First-principles data

TiNb2N3 in P4/mmm, no. 123 was studied in PET-OMat-S (machine-learned potential), where its enthalpy of formation equals -1.19 eV per atom.

Within PBE, CsKTeCl6 in F-43m, no. 216 (-1% axial strain in the [110] direction) is found to have a volume of 32.6 Å³/atom.

Within PBE, LaYAl2O6 in I-42m, no. 121 (+1.6% axial strain in the [100] direction) is found to have a theoretical bandgap of 3.74 eV.

Within GFN1-xTB (tight binding), Sn2Ge5C in P3m1, no. 156 is found to have a stiffness matrix element C44 of 19.81 GPa, a Voigt-Reuss-Hill Poisson ratio ν_VRH of 0.405, a calculated Vickers hardness (empirical relation) of 2.245 GPa, an isotropic aggregate VP of 4.056 km/s, a speed of sound (shear waves, polycrystal) of 1.619 km/s and a Debye temperature from elastic wave velocities of 193.7 K.

Ba2HgZnO4 in P4/mmm (-2% biaxial strain in the (001) plane) was studied in PBE (remark: without LO-TO splitting), where its top zone-centre optical mode equals 586 cm^-1.

TaNbRu6 in P4/mmm, no. 123 (+1.5% axial strain in the [100] direction) was studied in r²SCAN (remark: doubtful), where its energy difference ΔE with respect to the unstrained lattice equals 2.255 meV atom⁻¹.

Within PBEsol, mullite-type Bi2Al4O9 (under biaxial strain of +2% in the (001) plane, other dimensions fixed) is found to have an electron effective mass m* of 0.58 m0.

Within PBEsol, B3AlIn2N6 in P31m, no. 157 is found to have a theoretical bandgap of 1.96 eV.

YB6 in Pm-3m, no. 221 was studied in PBEsol (remark: without LO-TO splitting), where its top zone-centre optical mode equals 1369 cm^-1.

Within PBE, CdHgBe3Se5 in Imm2, no. 44 (+1.2% axial strain in the [100] direction) is found to have an orientationally averaged effective hole mass (harmonic average) of 0.286 m0, an energy difference ΔE with respect to the unstrained lattice of 0.766 meV atom⁻¹ and a uniaxial stress (tension positive) of 0.930 GPa.

Within PET-OMat-S (machine-learned potential), TiWRuNi in P4mm, no. 99 is found to have a lowest zone-centre optic mode frequency (negative when imaginary) of 136.6 cm^-1.

Ta5W3C8 in R-3m, no. 166 was studied in r²SCAN, where its DOS within ~0.4 eV of EF equals 0.354 states/eV per atom.

HfTiSi2 in Cmmm, no. 65 was studied in PBE, where its volume equals 16.1 Å³/atom.

NaLiI6O16 in P-4, no. 81 ((100) in-plane biaxial strain of -0.8%) was studied in PBE, where its lattice parameter c equals 5.981 Å.

Within MACE-MPA-0 (machine-learned potential), TaNbO4 in P2_1/c, no. 14 is found to have an enthalpy of formation of -2.69 eV per atom.

LaSO in Cmce, no. 64 (uniaxially strained by +1.5% along [100], zero transverse strain) was studied in r²SCAN0, where its theoretical direct gap Eg,dir equals 4.036 eV.

Within LDA, orthorhombic tridymite (SiO2) in C222_1, no. 20 is found to have a volume of 13.2 Å³/atom. As measured, it has a volume of 15.08 Å³/atom (diffraction).

CaSeO4 in Cmcm was studied in PBEsol, where its electron effective mass m* equals 0.59 m0.

Within PBE, MnSi2 in I4/mcm is found to have a volume of 12.5 Å³/atom.

AgInS2 in I-42d, no. 122 (using the AgInSe2 cell parameters) was studied in PBEsol (remark: doubtful: the gap is so narrow that the bands may be crossed or inverted), where its theoretical direct gap Eg,dir equals 0.140 eV. Experiment gives unstrained AgInS2 (chalcopyrite, I-42d) a band gap of 1.9 eV.

MgZnO2 in P3m1, no. 156 (-1.5% axial strain in the [0001] direction) was studied in WC, where its theoretical direct gap Eg,dir equals 1.736 eV. When MgZnO2 (alloy, P63mc) is measured, the band gap is 4.5 eV (film).

Within PBEsol, Ge3Si in P-4m2, no. 115 (shear strain of +3% between the [100] and [001] directions) is found to have a mean NN distance of 2.412 Å, a minimum distance from Ge to its nearest neighbors of 2.399 Å and a maximum distance from Ge to its first-shell neighbors of 2.469 Å.

wurtzite CuCl in P63mc was studied in PBEsol, where its lattice parameter along the a axis equals 3.719 Å, its lattice parameter c equals 6.195 Å, its density equals 4.431 g/cc, its mean NN distance equals 2.274 Å, its minimum distance from Cl to its nearest neighbors equals 2.274 Å and its maximum distance from Cl to its first-shell neighbors equals 2.299 Å. Measurements on CuCl (P63mc) find a = 3.91, c = 6.42 Å (wurtzite, 298 K). Measurements on CuCl (phase not stated) find a density of 4.14 g/cm³ (cubic crystals).

Within PBE, NbWCN in Fdd2, no. 43 is found to have a DOS within ~0.4 eV of EF of 0.133 states/eV per atom.